Calculated properties

Formula; Space group; Case; measured; Theory; Remark; Average volume per atom [Å³/atom]
Te; C2/m; at 4 GPa; Te (P3221) at ambient pressure: volume 33.77 Å³/atom (diffraction); PET-OMAD-S (machine-learned potential); -; 27.7
MoCo3; Pm-3m; -; MoCo3 (P63/mmc): volume 11.69 Å³/atom (diffraction); SevenNet-0 (machine-learned potential); -; 11.6
Mg₃SeTe₂; P3m1; -; -; LDA; doubtful; 29.8
NaMgF3; Pnma; +0.75% biaxial strain in the (001) plane; unstrained NaMgF3 (Pnma): volume 11.23 Å³/atom (225 K, diffraction); PET-OMat-S+D3(BJ) (machine-learned potential); -; 11.5
HfRhGe; P-62m; -; -; r2SCAN; -; 16.3
ordered W₀.₈₇₅Mo₀.₁₂₅; C2/m; +1.6% [010] uniaxial strain; -; GFN1-xTB (tight binding); -; 17.3
RhPtCu₂Al₈; C222; -; -; MACE-MPA-0 (machine-learned potential); -; 15.4
Sn₂CO₆; C222; -; -; SevenNet-l3i5 (machine-learned potential); -; 16.9
Cd2PCl; P3m1; -; -; PBEsol; -; 27.1
cubic double perovskite Sr₂NiMoO₆; -; at 4.5 GPa; Sr2NiMoO6 (I4/m) at ambient pressure: volume 12.16 Å³/atom (diffraction); PBE; -; 12.1
WMo₃Ni₂Pt₂; Pmm2; -; -; PET-OMat-S (machine-learned potential); -; 14.4
TiO2; Pnma; -; TiO2 (P42/mnm): volume 10.41 Å³/atom (diffraction); PET-OMAD-S (machine-learned potential); -; 16.5
ordered W₀.₂₅Mo₀.₇₅Te₂; Pmm2; -; -; rev-vdW-DF2; -; 25.4
Li₄PCl; R-3m; ε_biax = -3% in the (0001) plane; -; PBEsol; -; 16.9
Li₈GeO₆; P6₃cm; +3% [1-100] uniaxial strain; unstrained Li8GeO6 (P63cm): volume 9.37 Å³/atom (diffraction); r2SCAN; -; 9.4
SrScCu10; P6/mmm; -; -; RPBE; -; 15.8
Li₂CaGeO₄; I-42m; ε_biax = -0.5% in the (001) plane; unstrained Li2CaGeO4 (I-42m): volume 10.89 Å³/atom (diffraction); SevenNet-l3i5 (machine-learned potential); -; 11.3
Al2PAs; P3m1; +3.6% biaxial strain in the (0001) plane; -; PET-MAD-S 1.6 (machine-learned potential); -; 23.0
Ca₂ZnGe₃H₂; Pm; ε_biax = -0.8% in the (100) plane; -; PET-OMat-S (machine-learned potential); -; 17.7
ZnB4Ge; Pmmm; at 3 GPa; -; r2SCAN; -; 9.5
Al₄Te₂SeS; P3m1; -; -; PET-OMAD-S+D3(BJ) (machine-learned potential); -; 25.2
LiF₂H; R-3m; ε_biax = +1% in the (0001) plane; -; SCAN; -; 8.3
HfNbTi2O8; Pmmm; -; -; PET-OMat-S (machine-learned potential); -; 11.7
perovskite CaMnO₃; Pnma; FM; -; PBE; -; 10.6
LaYHf₂O₇; Imma; ε_biax = -0.5% in the (100) plane; -; SevenNet-l3i5 (machine-learned potential); -; 13.7
In₂TeN; R-3m; -; -; SevenNet-0 (machine-learned potential); -; 21.4
Al₂NP; R3m; ε_biax = -1.5% in the (0001) plane; -; PBE; -; 15.0
ordered Ta₀.₅Nb₀.₅P; Pmm2; -; -; r²SCAN+rVV10; -; 15.8
YNbCoAu; Amm2; at 3 GPa; -; PBEsol; -; 17.8
SiC; P63/mmc; +1% uniaxial strain along [11-20]; unstrained SiC (24-layer polytype, R3m): volume 10.37 Å³/atom (diffraction); PBE; -; 8.6
ordered Ta₀.₅Nb₀.₅C; P-6m2; -; -; MACE-MPA-0 (machine-learned potential); -; 11.7
AlB₂N₃; Cmc2₁; at 16 GPa; -; r2SCAN; -; 6.9